{"formula": "CuO3Sr2", "sg": "Immm", "xc": "r2SCAN+rVV10", "atomic volume [Å³ per atom]": 14.3, "expt.": "volume = 14.54 Å³/atom (diffraction)"}
{"formula": "RbCoF4", "sg": "P4/mmm", "xc": "r2SCAN+U", "atomic volume [Å³ per atom]": 15.7}
{"formula": "LiHCO3·H2O", "sg": "P-1", "xc": "r2SCAN+rVV10", "atomic volume [Å³ per atom]": 9.3}
{"formula": "As4CsFO6", "sg": "C2/m", "xc": "r2SCAN+rVV10", "atomic volume [Å³ per atom]": 17.5}
{"formula": "O6Sr3Tm2", "sg": "R3", "xc": "r²SCAN", "atomic volume [Å³ per atom]": 16.2}
{"formula": "CsEuF3", "sg": "Pnma", "xc": "r²SCAN", "atomic volume [Å³ per atom]": 21.6}
{"formula": "GeIrLiO4", "sg": "Imma", "xc": "r²SCAN", "atomic volume [Å³ per atom]": 10.1}
{"formula": "Mn(OH)3·H2O", "sg": "P2_1", "xc": "r2SCAN+U+rVV10", "atomic volume [Å³ per atom]": 7.3}
{"formula": "I3NbO", "sg": "C2", "xc": "r2SCAN+rVV10", "atomic volume [Å³ per atom]": 31.3}
{"formula": "Bi2Cs2Pt", "sg": "Cmcm", "xc": "GGA-PBE", "atomic volume [Å³ per atom]": 43.5}
{"formula": "YRu2Ga2", "sg": "I4/mmm", "xc": "r²SCAN", "atomic volume [Å³ per atom]": 17.9}
{"formula": "AlCsF5K", "sg": "Pmmm", "xc": "r²SCAN", "atomic volume [Å³ per atom]": 18.3}
{"formula": "AlF6Li2Na", "sg": "Pna2_1", "xc": "PBE0", "atomic volume [Å³ per atom]": 10.7}
{"formula": "Co2F7", "sg": "P1", "xc": "r²SCAN", "atomic volume [Å³ per atom]": 12.2}
{"formula": "AlBa2LiO4", "sg": "I-4", "xc": "r2SCAN+U", "atomic volume [Å³ per atom]": 15.1}
{"formula": "I6K2Sb", "sg": "P2_1/c", "xc": "r2SCAN+rVV10", "atomic volume [Å³ per atom]": 40.7}
{"formula": "Cu3IrMn4O12", "sg": "P1", "xc": "r²SCAN", "atomic volume [Å³ per atom]": 9.9}
{"formula": "Tl3Mo3Te4", "sg": "P63/m", "case": "no spin", "xc": "r²SCAN", "atomic volume [Å³ per atom]": 30.0}
{"formula": "Cd4NaP3", "sg": "R-3m", "xc": "r²SCAN", "atomic volume [Å³ per atom]": 22.8}
{"formula": "La2O3Te", "sg": "Immm", "xc": "r2SCAN+rVV10", "atomic volume [Å³ per atom]": 18.5}
{"formula": "Cl2O2Rb2Th", "sg": "I4/mmm", "xc": "HSE06", "atomic volume [Å³ per atom]": 25.4}
{"formula": "Cs2AuF5", "sg": "P4/mmm", "xc": "r2SCAN+rVV10", "atomic volume [Å³ per atom]": 21.9}
{"formula": "CuFe2NaS4", "sg": "P-1", "xc": "r²SCAN", "atomic volume [Å³ per atom]": 20.2}
{"formula": "BaO6TeZr", "sg": "P-6c2", "xc": "r²SCAN", "atomic volume [Å³ per atom]": 16.2}